Formula, Space group, System, Method, Remark, Result, expt.
KReF6 (potassium rhenium fluoride), #225, "ε_[110] = +2%, uniaxial", DFT-PBEsol, -, calculated density 3.071 g/cm³; mean nearest-neighbor separation 1.981 angstrom; smallest first-neighbour distance of fluorine 1.890 angstrom; d_max from F to its first coordination shell 1.890 angstrom; average transverse strain -0.911 %, -
intermetallic Mn2AlGa, #123, -, DFT-PBEsol, -, minimum optical phonon frequency ω_min at the Γ point (imaginary modes negative) 191.8 cm⁻¹, -
MnPtO3 (manganese platinum oxide), #148, -, RPA@r2SCAN, -, E_f -1.14 eV per atom, -
CoAlGe, P4/nmm, -, DFT-r2SCAN, -, density of electronic states g(E) within roughly 0.4 eV on either side of the Fermi level 0.605 states/eV per atom, -
ZrTeSe, #1, "P1 chemical order, 54% hetero-pairs", BLYP, doubtful: it includes the strain energy of another functional's geometry, E_f -0.84 eV per atom, -
Ruddlesden-Popper Ba2SnO4, I4/mmm, -, DFT-HSE06, -, calculated band gap 4.44 eV, -
intermetallic MnPd2Co, #139, -, DFT-r2SCAN, -, total magnetic moment per atom 1.67 Bohr magnetons per atom, -
MgCd3O4 (magnesium cadmium oxide), #47, +3% (001) biaxial strain, HSE12s, -, calculated band gap 1.49 eV, -
MnP-type ZrTe, Pnma, at 3 GPa, DFT-HSE06, -, calculated band gap 0.00 eV, -
MgHg3STe3, Pmm2, -, SOGGA, -, density of electronic states g(E) within roughly 0.2 eV on either side of the Fermi level 0.022 states/eV per atom, -
intermetallic Co2InAg3Cu4, #38, -, DFT-HSE06, -, total magnetic moment per atom 0.37 Bohr magnetons per atom, -
aluminum antimonide, -, -, DFT-PBEsol, -, static k value 13.2, static permittivity = 11.21 (cubic)
intermetallic SrAgGa3, #107, -, DFT-PBEsol, -, C33 96.73 GPa; C44 29.10 GPa; Poisson's ratio (Hill) 0.301; aggregate compressional wave velocity V_P 3.889 km s⁻¹; v_t (polycrystal) 2.074 km s⁻¹; elastic Debye temperature θ_D 249.6 K, -
intermetallic CeNi, #63, -, OFR2, -, V/N 19.4 Å3/atom, -
SiGeO4, #82, -, SCAN0, -, calculated band gap 7.87 eV, -
C38H52N2S2, #2, -, HSE06+D3, -, V/N 8.6 Å3/atom, "volume = 8.95 Å³/atom (100 K, diffraction)"
6H hexagonal perovskite Ba3SrTa2O9, -, "ε_biax = +2.4% in the (0001) plane, all other strains zero", DFT-PBEsol, doubtful, hole conductivity effective mass (directional harmonic mean) 4.298 mₑ, -
InTlF6, R-3, -, PET-MAD-S 1.6 (machine-learned potential), doubtful: it relaxed to a cell whose proportions differ from the given one's by over 8%, V/N 15.0 Å3/atom, -
CaLaGaSi, Amm2, -, DFT-PBEsol, without LO-TO splitting, highest Γ-point phonon frequency 288 cm⁻¹, -
ZnSe, P63/mmc, -, DFT-PBEsol, -, bulk elastic modulus 82 GPa, "ZnSe (cubic ZnS type, F-43m): bulk modulus = 60 GPa (mean cation polyhedral modulus, equals crystal's by symmetry)"
tantalum pentoxide, #59, -, PET-OMat-S+D3(BJ) (machine-learned potential), -, V/N 14.0 Å3/atom, Ta2O5 (Pmmm): volume = 12.73 Å³/atom (diffraction)
Sr3PbCu2O6 (strontium lead copper oxide), #2, "P-1 chemical order, 39% hetero-pairs", DFT-PBEsol, -, calculated density 6.690 g/cm³; mean nearest-neighbor separation 2.121 angstrom; lattice parameter a 6.805 angstrom; b 6.992 angstrom; unit-cell edge length c 7.837 angstrom, -
TlPtBiO6, P312, +1.6% biaxial strain in the (10-10) plane, LAK, -, density of electronic states g(E) within roughly 0.2 eV on either side of the Fermi level 0.153 states/eV per atom, -
Hf4CAs, #109, -, DFT (LDA), -, density of electronic states g(E) within roughly 0.4 eV on either side of the Fermi level 0.462 states/eV per atom, -
TaV3Co4Ge4 (tantalum vanadium cobalt germanide), #6, -, DFT (LDA), doubtful: it includes the strain energy of another functional's geometry, E_f -0.38 eV per atom, -
RbRhSe2 (rubidium rhodium selenide), #166, -, DFT-r2SCAN, -, E_f -0.84 eV per atom, -
Ca3CuN2O, #123, "ε_[001] = +3%, uniaxial", DFT-r2SCAN, -, average transverse strain -0.651 %, -
intermetallic Co2PdNi2, #12, -, DFT-PBEsol, -, E_f 0.04 eV per atom, -
Li2MnCl4 (lithium manganese chloride), #121, +0.8% (001) biaxial strain, WC, -, calculated band gap 2.80 eV, -
C8H8BrNSe2, #4, under an applied pressure of 2 GPa, HISS, -, calculated direct band gap 2.535 eV, -
C4H8N10O8, #2, -, DD-PBE0, -, calculated band gap 5.23 eV, -
C8H8BrNO2, P21, -, DD-RSH-CAM, -, calculated band gap 5.11 eV, -